Simulation summary

| Compound | Space group | System | Method | Remark | Result | measured |
|---|---|---|---|---|---|---|
| CdTe | - | -1.5% biaxial strain in (110), no Poisson relaxation | PBEsol | - | computed band gap 0.68 eV | unstrained CdTe (F-43m): band gap 1.5 eV (single crystal, 300 K, photoacoustic absorption edge) |
| hcp Mg | P63/mmc | +4.5% biaxial strain in the (10-10) plane | r2SCAN | - | resistivity at 300 K 4.4 μΩ cm | unstrained Mg (hcp, P63/mmc): resistivity 4.35 μΩ cm (293 K, given as conductivity) |
| PtK2Br4 | P4/mmm | biaxially strained by +2% in the (001) plane | r2SCAN | - | electron effective mass 0.78 m_e | - |
| ordered Cs0.75K0.25Br | Pm-3m | - | PBE | - | electron effective mass 0.41 m_e | - |
| TiWC2 | Pmm2 | - | PBE | - | density of states within about 0.2 eV of the Fermi level 0.822 states/eV per atom; mean Fermi velocity 2.655 10⁵ m/s | - |
| GeC | R-3m | - | PBEsol | - | bulk modulus 163 GPa | - |
| marcasite-type FeP2 | Pnnm | - | WC | doubtful | hole mass (harmonic mean over directions) 3.186 m_e | - |
| InYNAs | P3m1 | - | r2SCAN | - | hole mass (harmonic mean over directions) 0.235 m_e | - |
| WV2CN2 | P3m1 | - | PBEsol | without LO-TO splitting | highest zone-center phonon 739 cm-1 | - |
| AlSrSiH | P3m1 | biaxially strained by -0.75% in the (0001) plane | PBEsol on HSE06 bands with spin–orbit coupling | - | hole mobility at 300 K (mean over directions) 206.1 cm²/(V s); hole mobility at 300 K (in the strained plane, on average) 229.8 cm²/(V s); hole mobility at 300 K (normal to the strained plane) 158.6 cm²/(V s) | - |
| zinc-blende ZnS | F-43m | +3% biaxial strain in the (001) plane, other dimensions held | TPSS | - | computed band gap 1.99 eV | unstrained ZnS (zinc blende, F-43m): band gap 3.68 eV (direct, bulk) |
| rutile GeO2 | - | at 4 GPa | PBEsol | - | change in volume -1.685 % | - |
| BeCdSSe | R3m | - | PBEsol on HSE06 bands with spin–orbit coupling | - | electron mobility at 300 K (mean over directions) 391.4 cm²/(V s); electron mobility at 300 K (in the basal plane) 350.9 cm²/(V s); electron mobility at 300 K (along c) 472.4 cm²/(V s); hole mobility at 300 K (mean over directions) 63.21 cm²/(V s); hole mobility at 300 K (in the basal plane) 75.11 cm²/(V s); hole mobility at 300 K (along c) 39.41 cm²/(V s) | - |
| rhombohedral NaN3 | - | +2% [0001] uniaxial strain | mBJ | - | computed smallest direct gap 5.647 eV | - |
| Y4Se3S | Pm-3m | - | LDA | - | density of states within about 0.4 eV of the Fermi level 0.439 states/eV per atom; shear modulus (Hill average) 39.75 GPa; Young's modulus (Hill average) 105.0 GPa; highest zone-centre vibration of the computed cell 252.8 cm⁻¹; energy of mixing from YS and YSe in the Fm-3m structure 18.06 meV/atom; Poisson's ratio (Hill average) 0.321 | - |
| ordered Sc0.5Al0.5N | R3m | -1.6% [1-100] uniaxial strain | PET-MAD-S 1.6 (machine-learned potential) | - | energy relative to the unstrained cell 1.969 meV/atom; uniaxial stress, positive in tension -3.167 GPa | - |
| LiF | Fm-3m | - | PBEsol | without LO-TO splitting | highest zone-center phonon 303 cm-1 | highest zone-centre phonon 305.2 cm⁻¹ |
| zinc-blende BeS | - | - | PBEsol | - | volume 14.2 Å³/atom | - |
| CuCaSb | P63/mmc | - | r2SCAN | - | formation energy -0.79 eV/atom | - |
| B2 KI | - | - | PBEsol | - | computed smallest direct gap 3.676 eV | KI (Fm-3m): band gap 6.3 eV |
| cubic BiK3 | Fm-3m | at 1 GPa | PBEsol | without LO-TO splitting | highest zone-center phonon 120 cm-1 | - |
| Mg2CaP2 | P-3m1 | - | PBEsol | - | formation energy -0.97 eV/atom | - |
| 2H-SiC | P63mc | +1% biaxial strain in the (10-10) plane | PBE | - | volume 10.7 Å³/atom | unstrained SiC (P63mc): volume 10.34 Å³/atom (diffraction) |
| ScGaPAs | R3m | - | PBEsol | doubtful | static dielectric constant 15.0 | - |
| InZrN2 | P4/nmm | superlattice, 2/2 stacking | WC | - | volume 12.2 Å³/atom | - |
| ordered AlAs0.75P0.25 | P-43m | - | PBEsol | doubtful | mean electronic relative permittivity 9.215; mean lattice thermal conductivity at 300 K 48.72 W/(m K); mean lattice thermal conductivity at 300 K with a single isotope of each element 48.72 W/(m K); long-wavelength refractive index (mean over directions) 3.036 | - |
| GaBAs2 | P-4m2 | biaxially strained by +1.2% in the (001) plane | PBE | - | energy relative to the unstrained cell 2.899 meV/atom; mean in-plane stress, positive in tension 1.914 GPa | - |
| phi-In2Ag | - | - | WC | - | computed band gap 0.00 eV | band gap 0 eV (C16, a metal, no gap) |
| CuNaSi | P63/mmc | - | PET-MAD-S 1.6 (machine-learned potential) | - | lowest optical phonon at the zone centre (negative if imaginary) 58.91 cm⁻¹ | - |
| antiperovskite InSc3N | - | - | revTPSS | - | density of states within about 0.2 eV of the Fermi level 0.474 states/eV per atom | - |
| alpha′-InAg3 | Pm-3m | - | PBEsol | - | resistivity at 300 K 5.0 μΩ cm | - |
| ordered Ge0.5Sn0.5S0.5Se0.5 | R3m | - | PBEsol | - | shear modulus (Hill average) 30.37 GPa; Young's modulus (Hill average) 75.55 GPa; elastic constant C11 104.4 GPa; elastic constant C12 25.79 GPa; elastic constant C13 34.13 GPa; elastic constant C33 58.31 GPa | - |